Calculated properties

Formula & Symmetry & Case & Theory & Result & observed \\
\hline
ZnGaAlGeN4 & Pc & - & HSE06 & net magnetic moment μ 0.0 Bohr magnetons per atom & - \\
β-cristobalite-type GeO2 & I-42d & temperature: 300 & r2SCAN & largest eigenvalue of κ$_{lat}$ (r2SCAN, phonon BTE, T = 300 K) 12.29 W m-1 K-1; Tr(κ$_L$)/3 of the isotopically pure material at 300 K (BTE, r2SCAN functional) 11.04 W m-1 K-1; τ$_{4ph}$⁻¹/τ$_{tot}$⁻¹ for heat-carrying modes (r2SCAN-BTE, T = 300 K) 39.2 %; phonon MFP at 50% of cumulative κ$_L$ at 300 K from the Boltzmann transport equation with r2SCAN 24.2 nm; lattice thermal conductivity κ$_a$ at 300 K from r2SCAN BTE calculations 12.29 W m-1 K-1; κ$_{ph}$(300 K) parallel to b from the Peierls–Boltzmann equation at the r²SCAN level 12.29 W m-1 K-1 & GeO2 (P42/mnm): thermal conductivity = 52.9 W/(m K) (film, 1100 nm, along c, 300 K, time-domain thermoreflectance) \\
orthorhombic RbCuTe$_2$Se$_2$ & P2$_1$2$_1$2$_1$, #19 & - & r2SCAN & calculated density 4.98 g/cc; energy relative to the most stable decomposition products 24 meV per atom; cohesive energy 2.84 eV/atom & - \\
orthorhombic La$_2$HfO$_5$ & Pnma, #62 & - & r2SCAN & shear modulus 55 GPa; Young's modulus E 143 GPa & - \\